1. Mg3SnSe4 (space group Pm-3m): GGA-PBE volume 23 Å³/atom
2. YAgTe₂ (space group P-42₁m), (100) surface, film thickness 6.9 Å: r²SCAN ionization energy 5.6 eV
3. Ag2InGaSe4 (space group C2), neutral Se-on-In antisite, under +2.4% of biaxial strain in the (110) plane, 32-atom cell: GGA-PBEsol net spin moment of the cell 0.999 μB, largest spin moment on one atom 0.171 μB
4. ordered Sn₀.₂₅Ge₀.₆₂₅Si₀.₁₂₅ (space group R3m): r²SCAN+SOC density of states within about 0.4 eV of the Fermi level 0.053 states/eV per atom
5. TaNbO₅ (space group P2/m), point defect N_O (site 2 of 6), 1 in every 20 substituted: r²SCANh (remark: doubtful) calculated widest gap near the Fermi level 2.558 eV
6. CuNi₂O₄ (space group Fd-3m): GGA-PBE largest spin moment on one atom 0.424 μB, energy of mixing from Ni3O4 and Cu3O4 in the Fd-3m structure -103.0 meV/atom
7. LaRhSi₃ (space group I4mm), (100) surface, film thickness 8.5 Å: r²SCAN (remark: doubtful: the k-mesh, or the interpolation on it, may be too coarse) density of states within about 0.2 eV of the Fermi level 0.417 states/eV per atom
8. rhombohedral LiNbO₃ (space group R3c): r²SCAN calculated band gap 3.9 eV; vs observed: optical gap 3.83 eV (optical absorption)